RbIO3 in Pmn21, on the lattice of CsIO3 / evGW0@r²SCAN / theoretical bandgap 4.93 eV [lab value: unstrained RbIO3 (R3m): band gap 4.0 eV (powder)]